GGA-PBEsol run on BaMn2As2 (I4/mmm) finished: density of states within about 0.2 eV of the Fermi level = 0.215 states/eV per atom, largest spin moment on one atom = 3.203 μB; vs measured: ordered moment = 3.88 μB (tetragonal ThCr2Si2-type, for Mn, 10 K, neutron powder diffraction)
PET-MAD-S 1.6 (machine-learned potential) run on B2 YMg (remark: without LO-TO splitting) finished: top optical phonon = 228 cm-1